First-principles data

Crystal; Space group; System; Functional; Remark; EA [eV]; lab value
(11-20)-oriented trigonal ordered Ga0.5Al0.5As0.5Sb0.5 surface; P3m1, trigonal; 4.2-Å-thick slab; r²SCAN; -; 3.70; -
MgZnHF3; Cmcm; (110) surface, 13.5 Å film; PBEsol; -; 2.67; -
LaYO3; P-3m1; (11-20) surface, 7.5 Å film; LDA; -; 1.62; -
β-Y2Si2O7; C2/m; (110) surface, 16.3 Å film; PBE; -; 2.07; -
InGaAlAs3; Imm2; (010) surface, 4.1 Å film; HSE06@PBE; -; 3.53; -
GeTe; -; (11-20) film, about 8 Å thick, with Pb for the outermost Ge; LDA; -; 4.04; -
(0001)-oriented beta-Sn3N4 surface; -; 5.2-Å-thick slab; PBEsol; -; 5.62; -
KAuS; Cmcm; (100) surface, 6.3 Å film; HSE06@PBE; -; 2.19; -
(110)-oriented cubic AlN surface; Fm-3m, cubic; 22.9-Å-thick slab; PBEsol; -; 3.34; AlN (P63mc): electron affinity = 1.9 eV
SnSi2CGe2; Cm; (010) surface, 3.7 Å film; r²SCAN; -; 4.09; -
BiSb3Te6; -; sheet; RPBE; -; 4.01; -
(110)-oriented tetragonal ordered PbTe0.5S0.5 surface; P4/mmm, tetragonal; 9.5-Å-thick slab; HSE06@PBE; -; 4.00; -
tetragonal GeS2; P42/nmc, tetragonal; sheet, 4 ML; PBE+D3(BJ); -; 4.44; -
orthorhombic ordered W0.25Mo0.75O3; Amm2, orthorhombic; sheet, layer count 1; r²SCAN+rVV10; doubtful; 8.01; -
(11-20)-oriented trigonal ordered AlAs0.5Sb0.5 surface; P3m1, trigonal; 6.3-Å-thick slab; HSE06@PBE; -; 4.30; -
hexagonal ZrS2; P63mc, hexagonal; sheet, 3 ML; PBE+D3(BJ); doubtful; 5.32; -
Si2N2O; Cmc21; (110) surface, 9.3 Å film; PBE+D3(BJ); -; 2.74; -
CdGa4As4S; R3m; (11-20) surface, 4.0 Å film; r²SCAN; -; 3.51; -
Sn2Ge2SeTe3; Pm; sheet, 2 layers; HSE06@PBE; doubtful: the step to a band edge, which was taken from another method's bands, may not hold here; 3.48; -
monoclinic InSe; -; sheet, 2 ML; PBE+D3(BJ); -; 3.99; InSe (layered, R3m): electron affinity = 4.45 eV (few layers)
Ga2PAs; C2/m; (100) surface, 6.6 Å film; PBE; -; 3.87; -
GaAlN2; P3m1; (11-20) surface, 9.5 Å film; HSE06@PBE; -; 3.22; -
(110)-oriented orthorhombic SnSi2 surface; Imma, orthorhombic; 9.7 Å film with H-terminated surfaces; LDA; -; 3.83; -
(11-20)-oriented trigonal LiSbTe2 surface; P-3m1, trigonal; 6.4-Å-thick slab; PBEsol; -; 4.60; -